First-principles data

- D022 niobium trialuminide: PBEsol D(E) averaged from about 0.2 eV below to about 0.2 eV above E_F 0.133 states/eV per atom, Drude ħω_p (rms average over x, y and z) 1.685 eV, intraband plasma frequency ω_p (E ∥ ab) 1.624 eV, intraband plasma energy for polarisation parallel to the c axis 1.800 eV, directionally averaged resistivity–mean free path product 71.96 10⁻¹⁶ Ω m², basal-plane ρλ 79.00 10⁻¹⁶ Ω m²
- CuZnY2 (space group Fm-3m): r2SCAN (remark: doubtful) D(E) averaged from about 0.4 eV below to about 0.4 eV above E_F 0.716 states/eV per atom
- GaB2N2P (space group P3m1): LAK directional harmonic mean hole mass ⟨1/m_h*⟩⁻¹ 0.360 m_0
- 3C-gallium phosphide, ε_biax = -1.5% in the (001) plane: rSCAN directional harmonic mean hole mass ⟨1/m_h*⟩⁻¹ 0.228 m_0, strain energy E_s 4.541 meV/atom, average in-plane stress (tensile positive) -2.376 GPa [lab value: unstrained GaP (F-43m): hole mass 0.5 m_e (298 K)]
- chalcopyrite copper gallium diselenide (space group I-42d): PET-OMAD-S (machine-learned potential) polycrystalline shear modulus in the Voigt-Reuss-Hill approximation 27.46 GPa, Hill-averaged Young's modulus 72.47 GPa, stiffness matrix element C11 88.81 GPa, stiffness matrix element C12 56.16 GPa, stiffness matrix element C13 55.91 GPa, stiffness matrix element C33 88.38 GPa
- ordered Hf0.5Zr0.25Ti0.25N (space group I-4m2): r2SCAN min. optical phonon freq. at Γ (imag. as negative) 111.2 1/cm
- CuCaSe2 (space group P4/mmm): revPBE average volume per atom 24 Å³ per atom
- ZnNaGe (space group P4/nmm), at the lattice parameters of NaAlGe: PBE D(E) averaged from about 0.2 eV below to about 0.2 eV above E_F 0.400 states/eV per atom
- magnesium aluminate spinel (space group Fd-3m): PBE+D3(BJ) directional harmonic mean hole mass ⟨1/m_h*⟩⁻¹ 2.292 m_0
- ordered HgS0.5Se0.5 (space group P3m1): PBEsol K_0 55 GPa
- NaCl-type magnesium selenide: revPBE theoretical band gap 1.9 eV [lab value: MgSe (zincblende, F-43m): band gap 4.0 eV]
- TaCo2Ag (space group P4/mmm): LDA formation energy 0.0 eV/atom
- B2 W0.5Mo0.5 (space group Pm-3m): SevenNet-l3i5 (machine-learned potential) average volume per atom 16 Å³ per atom
- ordered Hf0.5Ti0.5N (space group R3m): LDA D(E) averaged from about 0.2 eV below to about 0.2 eV above E_F 0.380 states/eV per atom, Fermi velocity averaged over the Fermi surface 4.835 10⁵ m/s
- lead bromochloride (space group P4/nmm): PBEsol (remark: doubtful) directional harmonic mean hole mass ⟨1/m_h*⟩⁻¹ 0.604 m_0
- AlCu (space group Pm-3m): PBEsol average volume per atom 13 Å³ per atom [lab value: AlCu (C2/m): volume 14.03 Å³/atom (diffraction)]
- fcc gold, at p = 6 GPa: EAM (force field) average volume per atom 16 Å³ per atom [lab value: Au (Fm-3m) at ambient pressure: volume 16.88 Å³/atom (293 K, diffraction)]
- tantalum phosphide (space group I41md): PBEsol theoretical band gap 0.0 eV [lab value: band gap 0 eV (metallic, no gap)]
- RuSc (space group Pm-3m), at the lattice parameters of TiRu: PBEsol resistivity ρ at 300 K 5 μΩ cm
- dolomite MgCaC2O6, at p = 6 GPa: PBEsol relative change in volume ΔV/V_0 -5.580 %
- WNbTaC3 (space group I4mm): r2SCAN average volume per atom 11 Å³ per atom
- YGaN2 (space group P-4m2): PET-MAD-S 1.6 (machine-learned potential) (remark: without LO-TO splitting) highest phonon wavenumber at q = 0 (without LO–TO splitting) 615 1/cm
- BAlP2 (space group P-4m2): PBEsol average volume per atom 16 Å³ per atom
- rutile zinc fluoride, +3% biaxial strain in (001), no Poisson relaxation: PBEsol+D3 strain energy E_s 13.86 meV/atom, average in-plane stress (tensile positive) 6.053 GPa
- InGaN2 (space group P3m1): PBE average volume per atom 14 Å³ per atom
- B2 YZn (space group Pm-3m): LAK average volume per atom 24 Å³ per atom [lab value: volume 22.90 Å³/atom (diffraction)]
- ordered Ta0.5Nb0.5W (space group Pmmm): PET-OMAD-S (machine-learned potential) polycrystalline shear modulus in the Voigt-Reuss-Hill approximation 66.14 GPa, Hill-averaged Young's modulus 180.7 GPa, ν_H 0.366, polycrystalline longitudinal sound velocity 4.403 km s⁻¹, transverse sound velocity v_t of the polycrystalline aggregate 2.025 km s⁻¹, Debye temperature derived from elastic moduli 266.8 K
- L12 Ir3Nb: PBEsol maximum phonon frequency at Γ (simulation cell) 217.4 1/cm, ν_H 0.232, polycrystalline longitudinal sound velocity 5.862 km s⁻¹, transverse sound velocity v_t of the polycrystalline aggregate 3.463 km s⁻¹, Debye temperature derived from elastic moduli 467.0 K
- ScAlN2 (space group R-3m), +0.8% biaxial strain in the (0001) plane: PBEsol ε_⊥ (normal to the (0001) plane) -0.297 %
- ferroelectric sodium nitrite, ε_biax = -0.5% in the (010) plane: PBEsol electron band mass 2.81 m_0
- wurtzite boron nitride, ε_biax = +2% in the (10-10) plane: GW (G0W0@PBE) theoretical band gap 6.7 eV [lab value: unstrained BN (phase not stated): band gap 6.4 eV (300 K, indirect)]
- rock-salt sodium chloride (space group Fm-3m), at p = 4 GPa: PBEsol average volume per atom 20 Å³ per atom [lab value: NaCl (Fm-3m) at ambient pressure: volume 22.42 Å³/atom (295 K, diffraction)]